Calculations on Ir3Ga (space group Pm-3m) with DFT-PBEsol yield a bulk modulus of 309 GPa.
With DFT (LDA), we obtain for a 2D sheet of HfW2S3Se3 (under an in-plane biaxial strain of +1%) (remark: doubtful) an ionization potential (IP) of 5.8 eV.
With DFT-PBE, we obtain for GdScO3 (gadolinium scandate) (space group P3m1) a mean atomic volume of 13 A^3/atom. When GdScO3 (Pnma) is measured, the volume is 12.47 Å³/atom (diffraction).
With DFT-r2SCAN, we obtain for AgCuAu (space group I4mm) (at p = 16 GPa) a ρ_calc of 14.44 g/cm³ and an average nearest-neighbor distance ⟨dNN⟩ of 2.601 Å.
With HSE06@PBE, we obtain for ordered GaSe0.75S0.25 (space group P3m1) a theoretical lowest direct band-gap energy E_dir of 1.674 eV.
With rev-vdW-DF2, we obtain for PbBi2Sb2Te7 (space group P3m1) a mean atomic volume of 34 A^3/atom.
Calculations on Mg2Zn2SeTe3 (space group Pmm2) with DFT-PBE yield a mean atomic volume of 30 A^3/atom.
Calculations on ZrOS (space group P213) with DFT-PBEsol (remark: doubtful) yield a mean atomic volume of 15 A^3/atom. In the lab, it shows a volume of 15.40 Å³/atom (diffraction).
Calculations on BeMg3S3Se (space group R3m) with RPBE yield a directional harmonic mean hole mass ⟨1/mh*⟩⁻¹ of 0.644 m_0.
With DFT-PBEsol, we obtain for vacancy-ordered double perovskite cesium tellurium chloride ((001)-plane biaxial strain: -1%) an E(ε) − E(0) of 0.541 meV per atom and a ⟨σ∥⟩ (tension positive) of -0.208 GPa.
With DFT-HSE06, we obtain for LaCuOTe (lanthanum copper oxytelluride) (space group P4/nmm) a theoretical band gap of 2.3 eV. In the lab, LaCuOTe (P4/nmm) shows a band gap of 2.31 eV (P4/nmm, 298 K, bulk).
With PW91, we obtain for Ba2BiNbO6 (space group P4/mmm) (at 12 GPa) (remark: doubtful) a DOS within ~0.2 eV of EF of 0.127 states/eV per atom.